Computed values

At the DFT (PBEsol) level, rhombohedral Ge1 N8 Si4 Zr1 in R3m shows a theoretical energy gap of 1.17 eV.

Experiment gives GaAlO3 (alloy, R-3c) a band gap of 6.45 eV (film, XPS energy-loss onset). According to DFT (PBE), beta-GaAlO$_3$ has a theoretical energy gap of 3.40 eV.

At the DFT-LDA level, PbMgS2 in R3m (at 8 GPa) shows a theoretical energy gap of 0.64 eV.

According to HSE06 hybrid DFT, orthorhombic Bi1 O3 Tl1 in Pbcm (remark: doubtful: the step to a band edge, which was taken from another method's bands, may not hold here) has a theoretical energy gap of 0.81 eV.

At the DFT (PBE) level, orthorhombic Ca1 Fe1 O4 Pb2 in Pmmm shows a theoretical energy gap of 0.00 eV.

According to r²SCANh, BaCaTi2O6 in P4/mmm (-1% uniaxial strain along [001]) has a theoretical energy gap of 3.06 eV.

According to HSE06@PBE, monoclinic B3 Cd4 O10 Sb1 in Cm (-1% biaxial strain in the (010) plane) has a theoretical energy gap of 2.82 eV.

According to vdW-DF2, trigonal Mo1 S3 Se1 V1 in P3m1 (+1.5% uniaxial strain along [1-100], other dimensions held) has a theoretical energy gap of 0.00 eV.

At the rVV10 level, monoclinic Mo3 Re1 S6 Se2 in Cm (+3% shear strain between [100] and [010]) shows a theoretical energy gap of 0.00 eV.

According to DFT-LDA, BaAlGeH in P3m1 has a theoretical energy gap of 0.64 eV.

At the HSEsol level, tetragonal La1 O6 Sc2 Y1 in P4/mmm (on the lattice of LaYAl2O6) shows a theoretical energy gap of 3.81 eV.

According to HSE06@PBE, trigonal Al2 Lu1 O6 Y1 in P$\bar{3}$m1 has a theoretical energy gap of 5.35 eV.